cubic magnesium oxide MgO2 (Pa-3, No. 205) (-1% biaxial strain in the (001) plane) was studied in HSE06, where its computed bandgap energy equals 6.23 eV. Experimentally, MgO2 (Pa-3) has an optical gap of 4.41 eV (nanostructure, UV-Vis absorption). Within HSE06, ScAgS2 (P-421m) is found to have a computed bandgap energy of 1.69 eV. Within optB88-vdW, Ga2AlB2N5 (Imm2) (at 4 GPa) is found to have a computed bandgap energy of 3.04 eV. tetragonal Ru-In compound RuIn3 (P42/mnm, No. 136) (+2% biaxial strain in the (110) plane, other dimensions held) was studied in HSE03, where its computed bandgap energy equals 0.45 eV. CdN6 (C2) was studied in LDA, where its computed bandgap energy equals 2.78 eV. rhombohedral CsF6I (R-3, No. 148) (-1% biaxial strain in the (10-10) plane) was studied in HISS, where its computed bandgap energy equals 5.79 eV. ZrCl4 (I-42m) (at 4 GPa) was studied in rVV10, where its computed bandgap energy equals 3.66 eV. tetragonal AgCuGeHgSe4 (I-4, No. 82) (-1% biaxial strain in the (100) plane) was studied in HISS, where its computed bandgap energy equals 0.90 eV. tetragonal BGaP2 (P-4m2, No. 115) (-1% uniaxial strain along [001]) was studied in MN12-SX, where its computed bandgap energy equals 1.16 eV. Within r2SCAN+rVV10, monoclinic zirconium scandium carbide Zr5ScC3 (Cm, No. 8) is found to have a computed bandgap energy of 0.00 eV. Within HISS, trigonal La-Mg-Ag-In compound LaMgAg2In2 (P-3m1, No. 164) is found to have a computed bandgap energy of 0.00 eV. Within HISS, trigonal CV2 (P-3m1, No. 164) (+2.4% uniaxial strain along [11-20]) is found to have a computed bandgap energy of 0.00 eV. Experiment gives unstrained VC0.5 (alloy, orthorhombic, Pbcn) a band gap of 0 eV (a metal, no gap).